Calculated properties

We ran SevenNet-0 (machine-learned potential) on Ca2Ni6SnC in R-3m (-2.4% biaxial strain in the (0001) plane) and found that its mean atomic volume is 15.3 Å³ per atom. When Zr2Ru6C in Fm-3m (on the lattice of Ti2Ru6C) is calculated with AM05, the DOS within ~0.2 eV of E<sub>F</sub> is 0.829 states/eV per atom. When lutetium scandium antimonide (Lu<sub>3</sub>ScSb<sub>4</sub>) in Pm-3m (+3% axial strain in the [111] direction) is calculated with LDA (remark: doubtful), the strain-induced change in total energy is 2.811 meV per atom. We ran HSE06 on As2 Bi1 P3 Y6 in C2/m and found that its calculated E<sub>gap</sub> is 0.00 eV. When Ag1 F1 Ra1 S1 in P4/nmm (uniaxial strain ∥ [001]: +3%, transverse dimensions constant) is calculated with TASK, the directionally averaged hole effective mass (harmonic mean) is 1.072 m_0. When PuGa2 in P6/mmm is calculated with GGA-PBEsol, the calculated E<sub>gap</sub> is 0.00 eV. We ran SevenNet-l3i5 (machine-learned potential) on Y<sub>2</sub>Pt<sub>4</sub>PbGa intermetallic in P-31m and found that its Hill-averaged shear modulus G<sub>H</sub> is 32.31 GPa, its VRH Young's modulus is 88.48 GPa, its highest Γ-point phonon frequency of the simulation cell is 183.0 cm^-1, its energy relative to the P-3m1 ordering is -6.496 meV per atom, its Voigt-Reuss-Hill Poisson ratio ν<sub>VRH</sub> is 0.369 and its v<sub>L</sub> (polycrystal) is 3.516 km/s. We ran vdW-DF-C09 on Ga1 In1 P1 Sb1 in P222<sub>1</sub> (under biaxial strain of +3% in the (001) plane) and found that its calculated E<sub>gap</sub> is 0.00 eV. We ran CAM-B3LYP on C<sub>3</sub>H<sub>9</sub>ClGe in P2<sub>1</sub>/m and found that its calculated min. direct gap is 9.749 eV. In experiments on Al4CO4 (Cmc21), the formation enthalpy is -2303 kJ/mol, or -2.652 eV/atom (powder, 298.15 K, vapour pressure measurements). When aluminum tetraoxycarbide in Cmc2<sub>1</sub> is calculated with r²SCAN, the formation enthalpy is -2.57 eV/atom. When B1 Ga1 P2 in Aem2 is calculated with rev-vdW-DF2, the formation enthalpy is 0.09 eV/atom. When lanthanum aluminum silicide (La<sub>2</sub>AlSi<sub>2</sub>) in Immm is calculated with MACE-MPA-0 (machine-learned potential), the lowest zone-center optical phonon frequency (negative if imaginary) is 94.44 cm^-1. We ran r²SCAN on cadmium bromide in I-42d and found that its electron effective mass is 0.38 m_0. We ran CAM-B3LYP on calcium scandate in Fd-3m and found that its calculated E<sub>gap</sub> is 8.78 eV. We ran r²SCAN on Hf2Ta2S5Se3 in P3m1 (at 3 GPa) and found that its DOS within ~0.4 eV of E<sub>F</sub> is 0.323 states/eV per atom. When titanium niobium chromium nitride (Ti<sub>2</sub>Nb<sub>3</sub>CrN<sub>6</sub>) in P3m1 (with the lattice vectors of Hf<sub>2</sub>Nb<sub>3</sub>CrN<sub>6</sub>) is calculated with OFR2, the total magnetic moment per atom is 0.20 Bohr magnetons per atom.